Computed values

We ran PBE on Al2AgTi (P4/mmm) and found that its elastic Debye temperature is 434.3 K. We ran HSE06 on a two-dimensional crystal of ordered Mo0.5W0.5S2 (in-plane εxx = εyy = +1.5%) and found that its computed smallest direct gap is 2.186 eV. When Hg3Te2S (I4/mmm) (external pressure of 3 GPa) is calculated with r2SCAN+rVV10, the volume is 24 Å³/atom. When InAlO3 (P63/mmc) is calculated with PBE, the volume is 11 Å³/atom. We ran PBE on Ni and found that its net moment is 0.7 μB/atom. Measurements on it find a saturation moment per atom of 0.6 μB (bulk). When open-framework Si (Si24) (uniaxial [010] strain of -3.6%) is calculated with PBE, the lattice constant a is 3.879 Å, the lattice constant b is 10.36 Å, the lattice constant c is 12.87 Å, the density is 2.164 g/cm³, the mean distance to the nearest neighbour is 2.316 Å and the shortest distance from Si to its first shell of neighbours is 2.298 Å. In experiments on Si (Cmcm), a = 3.818, b = 10.692, c = 12.637 Å (powder X-ray diffraction, on the paper's own axes). In experiments on unstrained Si (Si24, Cmcm), the density is 2.163 g/cm³. When Cr2CsP2 (I4/mmm) is calculated with r2SCAN, the lowest optical phonon at the zone centre (negative if imaginary) is 60.29 cm⁻¹. When AlGaInP3 (P3m1) is calculated with PBE, the volume is 23 Å³/atom.